crystal; space group; system; measured; functional; V/N [Å^3/atom]
trigonal W₂NbCN₂; P3m1; -; -; PET-OMat-S (machine-learned potential); 10.7
zinc-blende CdSe; F-43m; +1.6% biaxial strain in the (001) plane; unstrained CdSe (P63mc): volume 28.05 Å³/atom (diffraction); PET-MAD-S 1.6 (machine-learned potential); 29.1
Cu; Fm-3m; -0.75% biaxial strain in the (001) plane; unstrained Cu (Fm-3m): volume 11.81 Å³/atom (diffraction); r²SCAN; 11.4
trigonal HfMoC; P3m1; -; -; PBEsol; 13.8
hexagonal TiWN₂; P-6m2; -; -; PET-OMat-S (machine-learned potential); 10.1
trigonal Mg₃Sb₂; -; +3% (0001) biaxial strain; unstrained Mg3Sb2 (P-3m1): volume 26.18 Å³/atom (diffraction); LAK; 28.1
rhombohedral BeCu; R-3m; -; BeCu (Pm-3m): volume 9.82 Å³/atom (diffraction); PET-OMAD-S (machine-learned potential); 9.5
hexagonal AuAg₂Pd; P-6m2; -; -; PBEsol; 16.2
Ti2AlC MAX phase; P63/mmc; at 15 GPa; -; LDA; 12.2
RhPt3; Pm-3m; -; -; PET-OMAD-S (machine-learned potential); 14.6
tetragonal Mo₂RuCu; P4mm; -; -; PET-OMAD-S (machine-learned potential); 13.9
tetragonal OsAl₂; I4/mmm; -1% (110) biaxial strain; -; LDA; 13.3
bcc V; -; pressurized to 6 GPa; V (Im-3m) at ambient pressure: volume 13.86 Å³/atom (diffraction); EAM (force field); 13.5
cubic PtCu₃; Pm-3m; -; -; PET-OMAD-S (machine-learned potential); 12.3
LaB6; Pm-3m; +1% uniaxial strain along [001]; unstrained LaB6 (Pm-3m): volume 10.26 Å³/atom (diffraction); SevenNet-0 (machine-learned potential); 10.3
cubic ZnPt; Pm-3m; -; ZnPt (P4/mmm): volume 14.40 Å³/atom (diffraction); revPBE; 14.9
TaHfC2; P4/mmm; -; -; PBEsol; 11.5
cubic SrF2; Fm-3m; at 12 GPa; SrF2 (Fm-3m) at ambient pressure: volume 15.54 Å³/atom (diffraction); MS2; 14.4
hexagonal close-packed Zn; -; pressurized to 15 GPa; Zn (P63/mmc) at ambient pressure: volume 15.21 Å³/atom (diffraction); LDA; 11.9
Ba; Im-3m; -; volume 62.50 Å³/atom (5 K, diffraction); PBE; 63.7
cubic Mg₂Sn; -; +3% (001) biaxial strain; unstrained Mg2Sn (Fm-3m): volume 25.80 Å³/atom (diffraction); r²SCAN; 26.9
rhombohedral InScN₂; R3m; -; -; PBEsol; 14.8
tetragonal TlCu₂Se₂; I4/mmm; -; -; LDA; 19.3
cubic Ca₄S₃O; Pm-3m; -; -; PET-OMAD-S (machine-learned potential); 20.5